LuCuO3 [R-3c] by DFT (PBEsol) -> enthalpy of formation -2.01 eV atom⁻¹
NbTi2SSe5 [P3m1], +3% biaxial strain in the (0001) plane by HSEsol -> theoretical electronic band gap 0.00 eV
PbSbAsO6 [P312], on the lattice of BaSbAsO6 by SCAN -> electron effective mass 0.34 m_e
BaO4 [C2/c] by SevenNet-l3i5 (machine-learned potential) (remark: doubtful: it relaxed to a cell whose proportions differ from the given one's by over 8%) -> lowest zone-center optical phonon frequency (negative if imaginary) 46.26 1/cm
Cd4MgBeSe4Te2 [Pmm2], at 3 GPa by DFT (PBEsol) -> B_0 63 GPa
La2Sc4P2S [Cm] by MACE-MPA-0 (machine-learned potential) -> volume 23.1 Å³ per atom
Ti4IrNiAl6 [Imm2] by HSE06 hybrid DFT -> theoretical electronic band gap 0.00 eV
Ga3Al4P6N [R3m] by PET-MAD-S 1.6 (machine-learned potential) -> lowest zone-center optical phonon frequency (negative if imaginary) 47.35 1/cm
Rh2Ni [C2/m] by optPBE-vdW -> theoretical electronic band gap 0.00 eV
Nb2SnReSe8 [Cm] by r²SCAN+rVV10 -> volume 22.8 Å³ per atom
ordered Hf0.75Ti0.25Fe2 [R3m] by DFT (PBEsol) (remark: doubtful) -> B_0 185 GPa
Ba3CoC4 [C2/m] by HSEsol -> DOS within ~0.2 eV of E_F 0.287 states/eV per atom
CuNi2VS4 [P-42m] by r2SCAN meta-GGA -> magnetic moment per atom 0.25 μB/atom
CaLaPt2Ni6B2 [P6/mmm], +2% biaxial strain in the (0001) plane by r2SCAN meta-GGA -> volume 13.9 Å³ per atom
Nb3V5Ni [Imm2] by DFT (PBEsol) -> theoretical electronic band gap 0.00 eV
ordered MgTe0.2Se0.8 [Immm], +1% biaxial strain in the (100) plane by vdW-DF (remark: doubtful) -> electron effective mass 0.29 m_e
LaTi2B2 [I4/mmm] by RPA@r²SCAN -> enthalpy of formation -0.13 eV atom⁻¹
RbCr5S8 [C2/m] by revTPSS -> magnetic moment per atom 1.07 μB/atom
RuAsSe [P21], +3% biaxial strain in the (001) plane by PET-OMAD-S (machine-learned potential) -> E(ε) − E(0) 29.28 meV per atom, ⟨σ_∥⟩ (tension positive) 8.529 GPa
NiTe2 [Cmcm] by rVV10 -> enthalpy of formation -0.13 eV atom⁻¹; vs measured: NiTe2 (P-3m1): formation enthalpy -21 kcal/mol (298 K)
PuZn2 [Fd-3m] by DFT (PBEsol) -> volume 17.8 Å³ per atom; vs measured: volume 19.47 Å³/atom (diffraction)
Pb3ZrTiRuO9 [Amm2], +2.4% biaxial strain in the (100) plane, other dimensions held by r2SCAN meta-GGA -> average nearest-neighbor distance ⟨d_NN⟩ 2.052 angstrom, shortest bond length from Zr to its first coordination sphere 2.029 angstrom, maximum distance from Zr to its first-shell neighbors 2.289 angstrom
ordered Sn0.25Si0.75O2 [Immm], -2.25% uniaxial strain along [100] by r2SCAN meta-GGA -> maximum distance from Si to its first-shell neighbors 1.985 angstrom, average strain perpendicular to the loading direction 0.738 %
B5N3PAs [Imm2] by HSE06 hybrid DFT -> theoretical electronic band gap 1.31 eV